We ran GFN1-xTB (tight binding) on Ga2InP3 (No. 8) and found that its volume is 23 Å³/atom.

When BiCu4As3S4 (No. 6) is calculated with SevenNet-l3i5 (machine-learned potential), the shear modulus (Hill average) is 16.57 GPa and the Young's modulus (Hill average) is 45.22 GPa.

In the lab, unstrained SiC (24-layer polytype, R3m) shows a volume of 10.37 Å³/atom (diffraction). We ran Tersoff (force field) on 24R-SiC (+1.2% uniaxial deformation along [1-100]) and found that its volume is 10 Å³/atom.

When CsTlF3 (Fm-3m) is calculated with GGA-PBE, the theoretical band gap is 1.7 eV.

When AgNO2 (Imm2) (-1.2% uniaxial strain along [100]) is calculated with rVV10, the hole mass (harmonic mean over directions) is 1.648 m_e, the energy relative to the unstrained cell is 0.118 meV/atom and the uniaxial stress, positive in tension is -0.232 GPa.

When SnZnO2 (No. 107) is calculated with SevenNet-l3i5+D3(BJ) (machine-learned potential), the formation energy is -1.3 eV/atom.

We ran GGA-PBEsol on Mg5S2Se2Te (Imm2) and found that its electron effective mass is 0.20 m_e.

When Cu2Cl3 (No. 167) is calculated with PET-OMAD-S (machine-learned potential), the formation energy is -0.5 eV/atom.

When Zn2CdSeTe2 (No. 8) is calculated with GGA-PBEsol, the electron effective mass is 0.07 m_e.

When a 2D sheet of GeSe (uniaxial ε = +2.4% along the shortest lattice translation) is calculated with SevenNet-0 (machine-learned potential), the energy relative to the unstrained cell is 1.184 meV/atom and the uniaxial stress, positive in tension is 0.406 N/m.

We ran PBE+D3(BJ) on Sn3NbSe8 (No. 187) and found that its volume is 23 Å³/atom.

When ordered Ge0.8Si0.2 (No. 12) (biaxial ε∥ = +1.6%, (100) plane) is calculated with PET-OMat-S (machine-learned potential), the energy relative to the unstrained cell is 5.006 meV/atom and the mean in-plane stress, positive in tension is 2.132 GPa.

We ran HSE06@PBE on CdLi2SiO4 (No. 12) (biaxial ε∥ = -1.2%, (001) plane) and found that its theoretical smallest direct gap is 4.355 eV.

In the lab, unstrained SnCdO3 (perovskite type, Pnma) shows a density of 7.615 g/cm³ (X-ray cell volume). When SnCdO3 (No. 12) (biaxial ε∥ = -3%, (001) plane) is calculated with r²SCAN, the lattice constant a is 11.91 Å, the lattice constant b is 3.167 Å, the lattice constant c is 6.830 Å, the density is 7.248 g/cm³, the mean distance to the nearest neighbour is 2.064 Å and the shortest distance from Sn to its first shell of neighbours is 1.976 Å.

When Bi2Sb4SeTe8 (No. 8) is calculated with r²SCAN+D3(BJ), the lattice constant a is 22.32 Å, the lattice constant b is 4.292 Å, the lattice constant c is 11.43 Å, the density is 6.756 g/cm³, the mean distance to the nearest neighbour is 2.991 Å and the β of the conventional cell is 115.8 °.

When Ta2PbSrO6 (No. 225) is calculated with GGA-PBE, the volume is 14 Å³/atom.